Computed values

cubic Si₂C (space group Fd3̄m, #227) / r²SCAN / volume: 11.0 Å³ per atom
InGaSeTe (space group P3m1) / PET-OMAD-S+D3(BJ) (machine-learned potential) / volume: 27.6 Å³ per atom
monoclinic Mo₂RuIrO₈ (space group P2/m, #10) / GGA-PBEsol / volume: 10.8 Å³ per atom
orthorhombic ordered CdTe₀.₅Se₀.₅ (space group Pmc2₁, #26) / bond-order (force field) / volume: 30.6 Å³ per atom
cubic BAs / r²SCAN / volume: 13.7 Å³ per atom; vs expt.: volume = 13.63 Å³/atom (diffraction)
monoclinic ordered Hf₀.₅ZrTi₀.₅S₃O (space group C2, #5) / MACE-MPA-0+D3(BJ) (machine-learned potential) / volume: 21.7 Å³ per atom
rock-salt BaO (space group Fm3̄m, #225) / MACE-MPA-0 (machine-learned potential) / volume: 21.8 Å³ per atom
orthorhombic ordered Mg₀.₇₅Zn₀.₂₅F₂ (space group Immm, #71) / GGA-PBEsol / volume: 11.1 Å³ per atom
cubic PbSiO₃ (space group Pm3̄m, #221) / PBE+D3 / volume: 10.5 Å³ per atom; vs expt.: PbSiO3 (P2/c): volume = 14.79 Å³/atom (diffraction)
orthorhombic Ca₃MgCdO₅ (space group Imm2, #44) / GGA-PBEsol / volume: 12.7 Å³ per atom
monoclinic VPO₅ (space group C2/m, #12) / PET-OMat-S (machine-learned potential) (remark: doubtful: it relaxed to a cell whose proportions differ from the given one's by over 8%) / volume: 13.3 Å³ per atom; vs expt.: VPO5 (Pnma): volume = 11.87 Å³/atom (diffraction)
orthorhombic LiLa₅Si₄ (space group Amm2, #38) / GGA-PBE / volume: 27.8 Å³ per atom
monoclinic ordered ZnSn₀.₅Ge₀.₅N₂ (space group Pc, #7) / PET-OMat-S (machine-learned potential) / volume: 12.8 Å³ per atom
monoclinic Nb₄AsN₃ (space group C2, #5) / PET-MAD-S 1.6 (machine-learned potential) / volume: 12.7 Å³ per atom
CdIn (space group Cmmm) / GGA-PBE / volume: 25.0 Å³ per atom
wurtzite MgO (space group P6₃mc, #186) / MACE-MPA-0+D3(BJ) (machine-learned potential) / volume: 11.8 Å³ per atom; vs expt.: MgO (Fm-3m): volume = 9.34 Å³/atom (300 K, diffraction)